First-principles data

orthorhombic TaHfW2N4 [Pmm2] (ordering with Pmm2 symmetry, 22% of pairs unlike) was studied in r2SCAN meta-GGA, where its mean atomic volume equals 10.7 Å³/atom.
Within MACE-MPA-0 (machine-learned potential), rhombohedral CoCuAl2 [R3m] is found to have a mean atomic volume of 13.3 Å³/atom.
BiRuO3 [R3c] was studied in WC, where its electronic DOS in a window of about ±0.2 eV centered on the Fermi energy equals 0.694 states/eV per atom.
Within MACE-MPA-0 (machine-learned potential), tetragonal Cd2InSbO2 [I4/mmm] is found to have a mean atomic volume of 18.8 Å³/atom.
Within DFT (PBEsol), hexagonal Na2MgSn [P6_3/mmc] ((0001) plane strained biaxially by +3%) is found to have a mean atomic volume of 28.6 Å³/atom. In experiments on unstrained Na2MgSn (P63/mmc), the volume is 27.85 Å³/atom (293 K, diffraction).
A sheet of HfSnS2Se2 (+1.5% biaxial strain in its plane) was studied in DFT (PBE), where its work function φ equals 6.01 eV.
orthorhombic HfZr2CN2 [Imm2] (+5.4% [010]/[100] shear strain) was studied in DFT (PBEsol), where its mean nearest-neighbour distance equals 2.275 Å, its shortest Hf–X distance (X in the first shell) equals 2.258 Å and its longest Hf bond length in the first coordination shell equals 2.284 Å.
BaCaBi2Sb2 [Cm] was studied in PET-OMAD-S (machine-learned potential) (remark: without LO-TO splitting), where its top zone-centre optical mode equals 168 cm-1.
A 2D sheet of CoPS3 was studied in HSEsol, where its maximum local spin moment equals 0.244 μ_B.
Within DFT (PBEsol), rhombohedral InAl4P5 [R3m] is found to have a hole effective mass (harmonic mean over directions) of 0.362 m₀.
monoclinic Cd2Mg6S7Se [Cm] was studied in PBEsol+D3(BJ), where its mean atomic volume equals 23.2 Å³/atom.
tetragonal Bi2RuAlO6 [P4/mmm] was studied in DFT (PBE), where its density equals 9.046 g/cm³, its mean nearest-neighbour distance equals 2.075 Å, its lattice parameter a equals 5.542 Å, its length of lattice vector c equals 3.838 Å and its mean Ru-site bond distance (CN = 6) equals 1.984 Å.
monoclinic GeSiN2O [Cm] was studied in HSE06@PBE, where its calculated lowest direct bandgap equals 5.146 eV.
orthorhombic KScHf2O6 [Amm2] was studied in MACE-MPA-0 (machine-learned potential) (remark: without LO-TO splitting), where its top zone-centre optical mode equals 782 cm-1.
monoclinic GaAlN2 [Cm] ((100) plane strained biaxially by +1%) was studied in DFT (PBEsol), where its mean atomic volume equals 11.0 Å³/atom.
orthorhombic Ge2SnSiO8 [Immm] was studied in SCAN, where its calculated band gap equals 2.57 eV.
Within DFT (PBE), tetragonal BaSrNb2O6 [P4/mmm] is found to have a formation energy per atom of -2.85 eV per atom.
AuIn2 [Fm-3m] was studied in DFT (PBEsol), where its electronic DOS in a window of about ±0.2 eV centered on the Fermi energy equals 0.347 states/eV per atom, its ⟨v_F⟩ equals 11.42 10⁵ m/s and its melting temperature equals 719.8 K. In the lab, it shows a melting point of 814 K.
L12 ScPt3 [Pm-3m] was studied in DFT (PBE), where its minimum optical phonon frequency ω_min at the Γ point (imaginary modes negative) equals 115.8 cm-1.
Within r2SCAN meta-GGA, hexagonal YCd2InO5 [P6_3/mmc] is found to have a mean atomic volume of 15.3 Å³/atom.
phenacite-type Ge3N4 was studied in DFT (PBE) (remark: doubtful: it includes the strain energy of another functional's geometry), where its formation energy per atom equals 0.00 eV per atom. Measurements on Ge3N4 (phase not stated) find a formation enthalpy of -15.7 kcal/mol (298 K).
rhombohedral Sb2SeTe2 [R3m] was studied in PBE+D3(BJ), where its G_H equals 26.35 GPa, its Young's modulus (Voigt–Reuss–Hill average) equals 65.43 GPa, its elastic constant C11 equals 85.44 GPa, its elastic constant C12 equals 22.89 GPa and its elastic constant C13 equals 28.99 GPa.
Within BLYP, TaTi2RuO8 [Pmmm] is found to have an electronic DOS in a window of about ±0.4 eV centered on the Fermi energy of 0.385 states/eV per atom, a spin polarisation in the vicinity of the Fermi level of -36.89 % and a maximum local spin moment of 0.855 μ_B.
rhombohedral HgPtF6 [R-3m] was studied in GLLB-SC, where its average electron effective mass equals 1.08 m₀.